Q: What does PBEsol give for orthorhombic ordered Mg₀.₇₅Zn₀.₂₅S₀.₂₅Te₀.₇₅ [#25]?
A: The calculated energy band gap is 1.56 eV.

Q: What does SevenNet-l3i5 (machine-learned potential) give for tetragonal barium palladium zinc silicide (BaPdZn₂Si) [#107] (sheared by +3% between the [110] and [001] axes) (remark: without LO-TO splitting)?
A: The highest-frequency Γ mode without LO–TO splitting is 230 cm^-1.

Q: What does mBEEF give for cubic V-Mo-Re compound V₂MoRe [#216]?
A: The DOS near EF (about ±0.2 eV) is 0.476 states/eV per atom and the mean magnitude of the group velocity on the Fermi surface is 5.962 10⁵ m/s.

Q: What does PBEsol give for Lu2Ti2O7 [C2/m] (-3% uniaxial strain along [001]) (remark: without LO-TO splitting)?
A: The highest-frequency Γ mode without LO–TO splitting is 852 cm^-1.

Q: What does PET-OMat-S (machine-learned potential) give for monoclinic BeCu₂BrCl₃ [#8] (-0.8% equibiaxial strain in (010))?
A: The minimum optical phonon frequency ω_min at the Γ point (imaginary modes negative) is 49.79 cm^-1.

Task: estimate the PBEsol result for YInCu2O4 [R-3m] (1 + 1 superlattice) (remark: doubtful).
Answer: orientationally averaged effective hole mass (harmonic average) 4.117 m_e

Task: estimate the HSE06 result for monoclinic barium palladium platinum telluride (Ba₄PdPt₃Te₄) [#5].
Answer: energy relative to the composition-weighted average of BaPdTe and BaPtTe in their I41md forms 0.471 meV/atom

Q: What does PBEsol give for trigonal tungsten hafnium titanium oxide (WHfTiO₆) [#149]?
A: The DOS near EF (about ±0.2 eV) is 0.428 states/eV per atom, the spin polarization around the Fermi energy is 52.97 % and the maximum spin magnetic moment on a single atom is 0.594 μ_B.

Task: estimate the PBEsol result for Mg2EuAs2 [P-3m1] (-1.5% biaxial strain in the (0001) plane).
Answer: average volume per atom 22.9 Å^3/atom

Task: estimate the r2SCAN result for rhombohedral Sr-Ir-Cu-Zn compound SrIrCuZn [#160] (remark: without LO-TO splitting).
Answer: highest-frequency Γ mode without LO–TO splitting 239 cm^-1

Task: estimate the HSE06 result for tetragonal Eu-Ti-Ir compound EuTi₂Ir₂ [#139].
Answer: DOS near EF (about ±0.2 eV) 0.604 states/eV per atom, spin polarization around the Fermi energy 42.29 % and maximum spin magnetic moment on a single atom 6.956 μ_B

Q: What does PBEsol give for TaNb2AsP2 [Imm2] (remark: without LO-TO splitting)?
A: The highest-frequency Γ mode without LO–TO splitting is 392 cm^-1.

Q: What does HSE06 give for rhombohedral Mg-Ni-Cu compound Mg₂NiCu₃ [#166] (constrained to the Mg₂IrCu₃ lattice)?
A: The calculated energy band gap is 0.00 eV.

Task: estimate the PET-MAD-S 1.6 (machine-learned potential) result for tetragonal calcium gold silicide (CaAuSi₃) [#107].
Answer: arithmetic mean of the Voigt and Reuss shear moduli 30.91 GPa, Hill Young's modulus EH 83.23 GPa, elastic stiffness coefficient c11 117.3 GPa, elastic stiffness coefficient c12 79.43 GPa, elastic stiffness coefficient c13 65.28 GPa and elastic stiffness coefficient c33 159.5 GPa

Task: estimate the PBEsol result for cubic antiperovskite Ca₃AuN (+2.4% strain applied along the [001] axis).
Answer: average volume per atom 22.0 Å^3/atom
When unstrained Ca3AuN (Pm-3m) is measured, the volume is 22.42 Å³/atom (diffraction).

Q: What does HSEsol give for orthorhombic ordered HgSe₀.₇₅S₀.₂₅ [#38]?
A: The calculated energy band gap is 0.00 eV.